Calculated properties

Task: estimate the DFT-r2SCAN result for A15 trimolybdenum silicide.
Answer: a 4.890 Å
Measurements on Mo3Si (Pm-3n) find a = 4.89 Å (cubic).

Q: What does SevenNet-0 (machine-learned potential) give for FeCo5Al6 (Cmmm)?
A: The volume per atom is 11.6 A^3/atom.

Q: What does DFT-r2SCAN give for the (110) face of tetragonal In2Ir3V (P4/mmm) (4.1 Å film)?
A: The mean NN distance is 2.574 Å, the extent of the slab's atomic coordinates along the surface normal is 2.511 Å and the closest atom–atom distance is 2.435 Å.

Q: What does vdW-DF-C09 give for rock-salt ZnO (Fm-3m)?
A: The volume per atom is 9.6 A^3/atom.
In experiments on ZnO (P63mc), the volume is 11.90 Å³/atom (293 K, diffraction).

Q: What does r2SCAN+SOC give for a neutral C interstitial in Au7AgGa2Sb2 (I4/mmm) (24-atom cell, from the pure elements) (remark: doubtful: it includes the strain energy of another functional's geometry)?
A: The formation energy is 3.11 eV.

Q: What does DFT-HSE06 give for a Zr_Sn center in cubic SnTi3 (Pm-3m) (1 in 8)?
A: The substitutional energy is 1.70 eV.

Task: estimate the DFT-r2SCAN result for a neutral O_i center in monoclinic Na3Fr2Br5 (C2/m) (30-atom cell).
Answer: total spin moment per cell 2 μB and maximum spin magnetic moment on a single atom 1.482 μB

Q: What does TM give for V substituting for Nb in Nb2NiSi2 (Immm) (7.14% V)?
A: The mean density of states in a window of roughly ±0.4 eV centred on E_F is 0.365 states/eV per atom.

Task: estimate the BLYP result for a Zr_Nb center (site 3 of 4) in triclinic Nb4Ta2As3P3 (P1) (1 in 16) (remark: doubtful: it includes the strain energy of another functional's geometry).
Answer: substitutional energy -0.70 eV

Q: What does DFT-PBEsol give for the (110) face of tetragonal Al5NiRu4 (P4/mmm) (8.4 Å film)?
A: The calculated bandgap energy is 0.00 eV.

Task: estimate the DFT-r2SCAN result for a Ta_Y center (16-fold site) in monoclinic Ni3Y (C2/m) (1 in 9) (remark: doubtful: two programs disagree under PBEsol).
Answer: total spin moment per cell 5.059 μB

Q: What does DFT-r2SCAN give for the (010) surface of TiVO3 (P21/m) (10.1 Å film) (remark: doubtful)?
A: The calculated bandgap energy is 0.38 eV.

Task: estimate the DFT-PBEsol result for a thin film exposing the (110) face of IrSr2 (about 8 Å thick, with Rh for the outermost Ir).
Answer: calculated bandgap energy 0.00 eV

Task: estimate the DFT-r2SCAN result for a neutral V_Sc center (site 3 of 3) in monoclinic InSc3Y2N6 (C2) (36-atom cell).
Answer: average nearest-neighbor outward relaxation at the defect site 0.193 Å and greatest distance moved by any host atom 0.235 Å

Q: What does SG4 give for hexagonal Nb3S4 (P63/m)?
A: The mean density of states in a window of roughly ±0.4 eV centred on E_F is 0.441 states/eV per atom.

Q: What does r2SCAN+SOC give for an Al_Si center (site 3 of 3) in monoclinic Ge5Si3C6 (Cm) (1 in 9) (remark: doubtful: it includes the strain energy of another functional's geometry)?
A: The substitutional energy is -0.04 eV.